First-principles data

| formula | space group | functional | average volume per atom [Å^3/atom] | measured |
|---|---|---|---|---|
| AgCrUS4 | Imma | DFT-r2SCAN | 21.9 | - |
| KLi2PSe4 | No. 121 | r2SCAN+rVV10 | 24.3 | - |
| Ca8In2Bi | No. 12 | DFT-r2SCAN | 34.0 | - |
| LaMg3Co | No. 11 | DFT-r2SCAN | 22.4 | - |
| Cu3Ag | C2/m | DFT-r2SCAN | 13.0 | - |
| Sc4FeAl3 | P4/mmm | DFT-r2SCAN | 18.6 | - |
| HfMo2 | No. 194 | DFT-r2SCAN | 17.9 | HfMo2 (Fd-3m): volume = 17.93 Å³/atom (diffraction) |
| SrVN2 | No. 14 | DFT-r2SCAN | 14.9 | - |
| InU3O10 | P-1 | r2SCAN+U | 15.3 | - |
| Ac2ZrP2N6 | No. 166 | DFT-r2SCAN | 14.1 | - |
| Ba3SiP3 | No. 64 | r2SCAN+rVV10 | 29.2 | - |
| Nb5VW4 | No. 123 | DFT-r2SCAN | 16.7 | - |
| ScCu2As2 | No. 164 | DFT-r2SCAN | 17.1 | - |
| Y2Ag3Sn | No. 69 | DFT-r2SCAN | 22.9 | - |
| Sr2Pb2EuCu3O8 | P4/mmm | r2SCAN+U | 14.5 | - |
| Sr2AuZn2 | No. 38 | DFT-r2SCAN | 26.7 | - |
| CaLaTe2 | No. 166 | r2SCAN+rVV10 | 32.7 | - |
| PbP2O6 | No. 14 | DFT-r2SCAN | 14.2 | volume = 13.91 Å³/atom (diffraction) |
| La2SeS2 | No. 71 | r2SCAN+rVV10 | 33.0 | - |
| BaCa2Pt2 | No. 139 | DFT-r2SCAN | 27.9 | - |
| ordered Mg0.5Zn1.5IrSi | No. 156 | DFT-r2SCAN | 15.1 | - |
| CaLa2InN | No. 123 | r2SCAN+rVV10 | 25.8 | - |
| K2ZrTiO5 | Cmc21 | DFT-r2SCAN | 15.3 | - |
| Ti2AlB6 | No. 191 | DFT-r2SCAN | 8.5 | - |
| lanthanum ytterbium oxide | No. 62 | DFT-r2SCAN | 14.8 | LaYbO3 (Pna21): volume = 14.65 Å³/atom (diffraction) |
| NaGaSiS4 | No. 63 | DFT-r2SCAN | 22.3 | - |
| Hf4Ti2C3P3 | No. 15 | DFT-r2SCAN | 14.3 | - |
| C17H18N2O | No. 4 | r2SCAN+rVV10 | 8.7 | - |
| RaNp2F11 | No. 72 | r2SCAN+U | 20.6 | - |
| Ir3Zn4 | No. 176 | DFT-r2SCAN | 13.9 | - |
| CeAuZn | Pnma | DFT-r2SCAN | 21.9 | - |
| Cs2AlBSe4 | No. 5 | r2SCAN+rVV10 | 31.3 | - |